formula; space group; case; theory; remark; result; measured
Ge₂Si₂C(010) slab; No. 8; 5.4-Å-thick slab; vdW-DF3-opt1; -; DOS near EF (about ±0.2 eV) 0.454 states/eV per atom; -
Rh2Au3Zn4; P-3m1; (0001) surface, 8.2 Å film; r2SCAN; -; "⟨dNN⟩ 2.549 Å; geometric slab thickness excluding atomic radii 6.609 Å; smallest interatomic separation 2.524 Å"; -
Zr₃GaC; No. 63; -; HISS; -; mean atomic volume 18 Å³/atom; -
MgY₂Ag; No. 225; Pt(Ag) defect, 1 out of 8; HSE06; -; substitution energy -2.1 eV; -
Y6Al2C; Fm-3m; (111) surface, 22.1 Å film; PBEsol; -; theoretical Eg 0.0 eV; -
SnGa4S7; Pc; -; r2SCAN; -; "unit cell dimension a 7.306 Å; unit-cell parameter b 6.412 Å; cell parameter along the c axis 12.50 Å; conventional-cell β 106.4 °"; a = 7.269, b = 6.361, c = 12.408 Å (293 K, X-ray diffraction, on the paper's own axes)
Al6NP4As; Pm; neutral N-on-P antisite (site 1 of 4), 24-atom cell, from the pure elements; PET-OMAD-S+D3(BJ) (machine-learned potential); -; formation energy E_f 0.0 eV; -
In₂PbF₄; No. 139; free-standing 2D crystal, layer number N = 1; LDA; -; electron affinity 2.8 eV; -
IrSbTe; No. 198; -; r2SCAN; -; hole effective mass (harmonic mean over directions) 0.286 m_e; -
Zr₃CuAl₃Si₂; No. 157; In(Al) defect, 1 out of 9; r2SCAN+SOC; -; substitution energy 1.0 eV; -
BaPd2Cu3; P6/mmm; -; r2SCAN; -; DOS near EF (about ±0.4 eV) 0.282 states/eV per atom; -
arsenic monosulfide (AsS); No. 19; Se(S) defect (site 1 of 2), 1 out of 16; r2SCAN+rVV10; doubtful: it includes the strain energy of another functional's geometry; substitution energy 0.2 eV; -
Ca₂Zn₃In(010) slab; No. 8; 9.1-Å-thick slab; HSEsol; -; work function 3.6 eV; -
thortveitite-type manganese pyroarsenate(110) slab; -; 10.4-Å-thick slab; HSE06; not the ground state; net magnetic moment μ 0.9 Bohr magnetons per atom; -
CrAs2; Cmc21; (110) surface, 8.8 Å film; r2SCAN+rVV10; -; net magnetic moment μ 0.8 Bohr magnetons per atom; -
Ti₅VC₃N₃; No. 6; O(N) defect (next to 5 Ti and 1 V), 1 out of 6; HSE06; -; DOS near EF (about ±0.4 eV) 0.274 states/eV per atom; -
Ti₃ZnO; No. 63; -; PBEsol; -; DOS near EF (about ±0.4 eV) 0.719 states/eV per atom; -
AcFBrI; -; O substituting for F in a sheet, 1 in 9; r2SCAN; doubtful; work function 7.1 eV; -
Y₃Sc₂; No. 15; -; PBEsol; -; Debye temperature from elastic wave velocities 281.6 K; -
SnSiGe₂; No. 1; Vac(Ge)⁰ defect (site 3 of 8), supercell size: 32 atoms, reference: pure elements; r2SCAN; doubtful; formation energy E_f 2.1 eV; -
GeSbTe₃; No. 11; free-standing 2D crystal, layer number N = 1; SOGGA; doubtful: it includes the strain energy of another functional's geometry; formation energy from the elements 0.0 eV per atom; -
KFeAs; P4/nmm; -; PBEsol; -; formation energy from the elements -0.3 eV per atom; -
V₄Ni₂P₃(010) slab; No. 38; 10.5-Å-thick slab; PBEsol; -; surface energy σ 2.4 J m⁻²; -
CaPd₄Ga₆; No. 187; Ni(Pd) defect (9-fold site), 1 out of 12; HSE06; -; substitution energy 0.5 eV; -